## gallium antimonate (space group P2_1/c), (11-1) surface plane
r2SCAN results
ionization potential (IP): 8.11 eV

## Ca4WO7 (space group P2_1), (100) surface plane
r2SCAN results
remark: perhaps lowered by a distortion
surface formation energy: 0.99 J m-2

## CuV4S8 (space group F-43m)
r2SCAN results
cell volume per atom: 17.4 Å3/atom

## CoNi9 (space group Cmcm)
r2SCAN results
K0: 217 GPa

## InSnTe2 (space group R-3m)
r2SCAN results
rigidity modulus: 16 GPa
tensile modulus: 43 GPa

## CaMg(AsO4)(OH) (space group P2_12_12_1)
a hybrid's calculation of manganese's light (HSE06 ΔSCF on r2SCAN+U's structure, scaled to measurement) results
luminescence energy of divalent manganese: 1.44 eV

## rock-salt chromium mononitride, H interstitial defect
r2SCAN results
V(host + one H atom) − V(host): 4.0 Å^3
H-induced change in net cell magnetic moment (one atom added): 0.05 Bohr magnetons

## lead-tin yellow type I (space group P4_2/mbc), (111) surface plane
r2SCAN results
ionization potential (IP): 5.50 eV

## Cu2ScO4 (space group C2/c), (21-1) surface plane
r2SCAN+U results
surface formation energy: 1.20 J m-2

## Na3LiNb4O12 (space group R-3), element: Na
PBEsol results
binding energy of the most weakly bound Na atom: 4.83 eV
Na extraction potential at the weakest-binding occupied site: 4.83 V
decrease in cell volume on removing the least strongly bound Na atom: -14.1 Å^3
net magnetic moment of the cell with one Na atom removed relative to the pristine cell: 1 Bohr magnetons
V_onset for Na extraction: 4.83 V

## ordered PdGa0.25Al0.75 (space group R3), (10-11) surface plane, slab: large
RPBE results
RPBE ΔE_ads(*C): 3.83 eV
CH3 adsorption energy (RPBE): 0.74 eV
difference in adsorption energy (C minus CH3) calculated with the RPBE functional: 3.09 eV

## AlWO3(OH)3 (space group P63), (11-20) surface
r2SCAN+rVV10 results
surface formation energy: 0.85 J m-2

## Sr2ScRhO6 (space group P21/c)
r2SCAN results
E_f: -2.59 eV per atom

## BaRuSn (space group P4/nmm)
r2SCAN+rVV10 results
crystal density: 6.96 g/cc
energy relative to competing phases: 206 meV per atom
crystal binding energy relative to isolated atoms: 4.50 eV per atom
DOS at the Fermi level: 0.27 per eV per atom

## LiZnGaAs2 (space group I2_12_12_1)
r2SCAN+rVV10 results
cell volume per atom: 19.2 Å3/atom

## LuScTi4Ni8Pd10 (space group P4/mmm), neutral Ti vacancy, Ti-rich
r2SCAN results
ΔEf: 3.78 eV